Tl3PO4 [Fm-3m, No. 225] by HSE -> calculated minimum direct energy gap 1.63 eV
manganese iron cobalt boride (Mn13Fe4Co3B19) [P1, No. 1] by r²SCAN -> largest site-resolved magnetic moment 2.25 μ_B, μ_0M_s 1.35 T, modulus of the electron spin polarization P(E_F) 38 %, energy advantage of parallel spin alignment over the best alternative arrangement 33 meV per magnetic atom
Be2(CO3)F2 [Pba2, No. 32] by r²SCAN -> ΔH_f -2.6 eV per atom
Ca3Sc2Ge3O12 [Ia-3d, No. 230] by r²SCAN -> ΔH_f -2.9 eV per atom
Pd2OCl2 [I41/amd] by HSE -> calculated VBM–CBM gap 2.5 eV
vanadium iron phosphide (VFe2P) [I4/mmm, No. 139] by r²SCAN -> theoretical density 7.39 g/cm^3, energy relative to competing phases 335 meV/atom, crystal binding energy relative to isolated atoms 4.54 eV per atom, DOS at the Fermi level 0.42 per eV per atom
iron nickel arsenide (Fe5NiAs6) [C2/m, No. 12] by r²SCAN -> largest site-resolved magnetic moment 2.57 μ_B, μ_0M_s 0.17 T, modulus of the electron spin polarization P(E_F) 9 %, energy advantage of parallel spin alignment over the best alternative arrangement -61.9 meV per magnetic atom
Li2Fe3O5 [P1] by PBE+U -> ΔH_f -1.8 eV per atom
sodium iridium sulfide (NaIrS2) [R-3m, No. 166] by r2SCANh -> average volume per atom 18 A^3/atom
Co(VO)2(PO4)2·4H2O [I4/m, No. 87] by r2SCAN+U -> average volume per atom 10 A^3/atom [experiment: volume = 10.03 Å³/atom (296 K, diffraction)]
CoUO4 [Imma] by r2SCAN+U -> bulk modulus K 115 GPa
BiVO4 [R3] by GGA-PBE -> average volume per atom 25 A^3/atom [experiment: BiVO4 (Pbcn): volume = 13.51 Å³/atom (diffraction)]
monoclinic EuI2 by GGA-PBE -> average volume per atom 43 A^3/atom [experiment: volume = 41.04 Å³/atom (diffraction)]
ScRh2Al3 [P6/mmm] by r²SCAN -> ΔH_f -0.9 eV per atom
barium manganese scandium oxide (Ba2MnScO5) [Pbam, No. 55] by r2SCAN+U -> average volume per atom 15 A^3/atom
magnesium silicide (Mg2Si) [P6222, No. 180] by GGA-PBE -> magnetic moment per atom 0.0 Bohr magnetons per atom
NiCrO(PO4) [C2/c, No. 15], pair: Cr Ni by PET-OMATPES scaled to r2SCAN+U, in a cluster expansion on structures that the potential relaxed and DFT didn't -> critical temperature for disordering from a machine-learned interatomic potential's cluster expansion, scaled to density functional theory 717 K, temperature at which the structure becomes fully disordered in a machine-learning potential's cluster expansion, rescaled to DFT 816 K, antisite fraction at 1000 K (MLIP cluster expansion scaled to DFT) 50 %, energy of ordering from an MLFF-trained cluster expansion scaled to density functional theory 22 meV/atom
Co3Ni [P63/mmc] by r²SCAN -> ΔH_f 0.0 eV per atom
LuO(OH) [Pnma, No. 62] by HSE -> calculated minimum direct energy gap 6.62 eV, theoretical density 9.21 g/cm^3
lithium nickel indium oxide (Li3Ni2In3O8) [F222, No. 22] by r2SCAN+U -> largest site-resolved magnetic moment 1.68 μ_B, μ_0M_s 0.00 T, energy advantage of parallel spin alignment over the best alternative arrangement -36 meV per magnetic atom
TiVBr2Cl2 [P2/m] by r2SCAN+U+rVV10 (remark: the magnetic order is undecided) -> magnetic moment per atom 0.2 Bohr magnetons per atom
BaCO3·H2O [P21/m] by HSE -> calculated minimum direct energy gap 6.43 eV
CeNbN3 [P21/m] by r²SCAN -> magnetic moment per atom 0.0 Bohr magnetons per atom
SrNi2As2 [P4/nmm] by r²SCAN -> theoretical density 6.85 g/cm^3, energy relative to competing phases 27 meV/atom, crystal binding energy relative to isolated atoms 4.07 eV per atom, DOS at the Fermi level 0.65 per eV per atom
lithium vanadium oxide (Li2VO2) [P-3m1, No. 164] by r2SCAN+rVV10 -> theoretical density 3.76 g/cm^3, energy relative to competing phases 108 meV/atom, crystal binding energy relative to isolated atoms 4.87 eV per atom
MoIBr2 [Cmcm, No. 63] by HSE -> largest site-resolved magnetic moment 2.07 μ_B, μ_0M_s 0.00 T, energy advantage of parallel spin alignment over the best alternative arrangement -262 meV per magnetic atom
manganese vanadium oxide (MnVO4) [P2/c, No. 13] by r²SCAN -> average volume per atom 9 A^3/atom
Zr3I2BrCl3 [P21/m] by a learned potential, on a structure that the potential relaxed and DFT didn't -> volume of the MLFF-optimized structure without DFT optimization 25.61 A^3/atom, MLIP formation energy (MLIP-relaxed structure, no DFT relaxation) -1.496 eV per atom, MLIP energy above competing phases (MLIP-relaxed structure, no DFT relaxation) 66 meV/atom
RbCr2AsSe2 [P-6m2], transition: Néel by r2SCAN+rVV10 fit to orders, mean field -> MFA antiferromagnetic transition temperature T_N by energy-mapping analysis 735 K
praseodymium magnesium platinum oxide (Pr2MgPtO6) [P21/c, No. 14] by r²SCAN -> average volume per atom 12 A^3/atom
cubic perovskite BaZrO3 by r²SCAN -> bulk modulus K 163 GPa
PbSO4 [I41/a, No. 88] by r2SCAN+rVV10 -> magnetic moment per atom 0.0 Bohr magnetons per atom